## Li3SbSSe3 (R3m)
PBEsol results
incompressibility: 8 GPa

## SrTiF6 (strontium titanium fluoride) (R-3m), on the lattice of SrCrF6
MACE-MPA-0 (machine-learned potential) results
C11: 63.29 GPa
C12: 73.49 GPa
C13: 34.96 GPa
C33: 94.40 GPa
C44: 13.92 GPa

## Mg3AsCl3 (Pm)
PBEsol results
theoretical E_g: 1.5 eV

## 2H-NbTe2 (P63/mmc)
LDA results
E_form: -0.5 eV/atom

## Nb-Mn-Ni compound NbMn8Ni3 (P3m1)
SevenNet-l3i5 (machine-learned potential) results
E_form: 0.0 eV/atom

## VNi2Si (vanadium nickel silicide) (P21/m)
BEEF-vdW results
remark: doubtful: it includes the strain energy of another functional's geometry
E_form: -0.4 eV/atom

## HgCa2O2I2 (C2/m)
MGGAC results
electron effective mass m*: 0.50 m0

## Sb (Pm-3m)
LDA results
mean atomic volume: 29 Å³/atom
experiment: volume = 31.55 Å³/atom (diffraction)

## TaPtSe4 (tantalum platinum selenide) (P-3m1), P-3m1 order with 0% unlike pairs
LAK results
N(E) within ~0.4 eV of E_F: 0.284 states/eV per atom

## W-Ru-Ni compound W3Ru2Ni (P4/mmm)
LDA results
theoretical E_g: 0.0 eV

## MgAl2HfO6 (magnesium aluminum hafnium oxide) (R3)
SevenNet-l3i5 (machine-learned potential) results
C44: 90.42 GPa
polycrystalline Poisson's ratio ν (Hill average): 0.276
polycrystalline P-wave velocity: 7.207 km s⁻¹
speed of sound (shear waves, polycrystal): 4.011 km s⁻¹
Debye temperature from elastic constants: 617.9 K

## RhSnTe (P21/c), +1.5% biaxial strain in the (010) plane
r²SCAN results
mean atomic volume: 23 Å³/atom

## wurtz-kesterite ZnAg2SiS4, at 6 GPa
GLLB-SC results
m_h* (harmonic average over directions): 0.835 m0

## TaNbO4 (Pmn21)
PBEsol results
mean atomic volume: 12 Å³/atom

## Cr5Al2CN2 (R-3m), spins alternating (11-20) planes
GAM results
N(E) within ~0.4 eV of E_F: 0.686 states/eV per atom
maximum atom-resolved spin moment: 2.497 μB

## AuCl3 (P21/c), -0.5% biaxial strain in the (001) plane
HSE06+D3 results
theoretical direct band gap: 2.693 eV